Simulation summary

PBE gives Al4AsPSb2 (P1) an average volume per atom of 25.9 A^3/atom.

r2SCAN+rVV10 predicts that GeO2Sn (No. 129) (+3% biaxial strain in the (001) plane) (remark: without LO-TO splitting) has a highest Γ-point phonon frequency of 526 cm^-1.

PBE predicts that MnP-type NiSi (+2.4% uniaxial strain along [001]) has an average volume per atom of 12.3 A^3/atom. In experiments on unstrained NiSi (Pnma), the volume is 12.09 Å³/atom (diffraction).

PBE gives CoWP (Pnma) (+4.5% shear strain between [100] and [010]) (remark: doubtful: the average over energy may be far from the value at the Fermi level itself, and can even change the other way) an average DOS within approximately ±0.4 eV of the Fermi level of 0.646 states/eV per atom.

PBEsol predicts that CoAg2Cu (Ama2) has a magnetic moment per atom of 0.35 μB/atom.

revPBE gives HfNi6Zr (No. 187) an average DOS within approximately ±0.2 eV of the Fermi level of 0.262 states/eV per atom.

r2SCAN gives Fe2S3 (No. 167) (-3% uniaxial strain along [0001]) (remark: doubtful) an average DOS within approximately ±0.2 eV of the Fermi level of 0.183 states/eV per atom.

vdW-DF-cx gives CIn3Ni9 (No. 123) (remark: doubtful: it includes the strain energy of another functional's geometry) a formation enthalpy of -0.05 eV atom⁻¹.

PBEsol gives Hg (No. 194) (remark: doubtful: the cell is unstable against strain in DFT) a c11 of 6.22 GPa, a c12 of 51.84 GPa, a c13 of 24.94 GPa, a c33 of 34.78 GPa and a c44 of -2.31 GPa.

GFN1-xTB (tight binding) gives GeSn3 (No. 115) (-2.4% biaxial strain in the (001) plane, other dimensions held) a frequency of the lowest Γ-point optical mode (negative values denote imaginary frequencies) of -29.50 cm^-1.

PBEsol gives AuIn2 (Fm-3m) an average DOS within approximately ±0.2 eV of the Fermi level of 0.347 states/eV per atom, an avg. Fermi velocity v_F of 11.43 10⁵ m/s, a G_VRH of 22.49 GPa, a polycrystalline Young's modulus (Hill) of 61.17 GPa, a c11 of 97.22 GPa and a c12 of 60.48 GPa.

PBEsol gives C2Mo3N4Ti3 (No. 164) an average volume per atom of 9.9 A^3/atom.

r2SCAN predicts that Pd4Y3 (No. 148) (+1.5% uniaxial strain along [0001]) has an average transverse strain of -0.529 %.

PBE gives BiRuY (No. 216) a frequency of the lowest Γ-point optical mode (negative values denote imaginary frequencies) of 107.2 cm^-1.

LDA predicts that C3Ge11 (No. 8) (remark: doubtful: it includes the strain energy of another functional's geometry) has a formation enthalpy of 0.42 eV atom⁻¹.

PBEsol gives Pd2BC2 (I4/mmm) a formation enthalpy of 0.82 eV atom⁻¹.

GFN1-xTB (tight binding) gives h-BN a bulk modulus K of 127 GPa. Experimentally, it has a bulk modulus of 36.5 GPa (hexagonal).

PET-OMAD-S (machine-learned potential) predicts that Hg2S3TeZn2 (No. 156) (+6.75% shear strain between [1-100] and [0001]) has a strain energy per atom of 5.991 meV/atom and a shear stress σ_s of 1.186 GPa.

r2SCAN predicts that orthorhombic Ca2Si (+5.4% shear strain between [100] and [010]) has a strain energy per atom of 8.912 meV/atom and a shear stress σ_s of 1.917 GPa.

PET-OMat-S (machine-learned potential) gives NbSi4Ti (No. 38) (remark: without LO-TO splitting) a highest Γ-point phonon frequency of 437 cm^-1.

PBE gives full-Heusler NbFe2Al (Fm-3m) (+1.5% biaxial strain in the (001) plane, other dimensions held) a calculated direct gap E_g,dir of 0.270 eV.

PBEsol+D3 predicts that CdMgO2 (No. 156) has a calculated E_g of 0.77 eV.

LDA predicts that CePdSn (No. 216) has a Poisson's ratio (Voigt–Reuss–Hill average) of 0.341, a speed of sound (longitudinal, polycrystalline) of 4.165 km s⁻¹, a transverse sound velocity v_t of the polycrystalline aggregate of 2.045 km s⁻¹ and a Θ_D (elastic) of 238.2 K.

PBE predicts that In2GaAlN4 (P3m1) has a G_VRH of 70.53 GPa, a polycrystalline Young's modulus (Hill) of 182.0 GPa, a c11 of 240.6 GPa, a c12 of 96.14 GPa and a c13 of 84.40 GPa.

LDA gives Au2HgSn (No. 187) (at 0.5 GPa) an average volume per atom of 21.6 A^3/atom.

optB88-vdW gives Au3PS3 (No. 161) (on the lattice of Ag3PS3) a calculated E_g of 1.55 eV.

Stillinger-Weber (force field) predicts that HgZn3S4 (P-4m2) (-1.2% biaxial strain in the (001) plane) (remark: without LO-TO splitting) has a highest Γ-point phonon frequency of 464 cm^-1.

PBEsol predicts that InN2Tl (No. 156) has a cell parameter a of 3.593 Å, a lattice parameter c of 11.66 Å, a density of 8.839 g/cm3, a mean nearest-neighbour (NN) spacing of 2.182 Å, a shortest N–neighbor distance in the first coordination shell of 2.156 Å and a distance from nitrogen to the furthest atom in its first coordination sphere of 2.255 Å.

PBEsol predicts that AsB3InN3 (No. 156) has a formation enthalpy of -0.10 eV atom⁻¹.

SevenNet-0+D3(BJ) (machine-learned potential) predicts that N2RuZr (No. 166) (-1.5% uniaxial strain along [11-20]) has an average volume per atom of 10.6 A^3/atom.

rev-vdW-DF2 gives MoSSe (No. 164) (-4.5% biaxial strain in the (0001) plane) (remark: without LO-TO splitting) a highest Γ-point phonon frequency of 445 cm^-1. Experimentally, MoSSe (Janus 2H-type monolayer, P3m1) has a highest zone-centre phonon of 444 cm⁻¹ (monolayer, 10 K, Raman).

SevenNet-l3i5 (machine-learned potential) gives MnMoN2 (No. 187) (-1% biaxial strain in the (11-20) plane) an average volume per atom of 9.4 A^3/atom.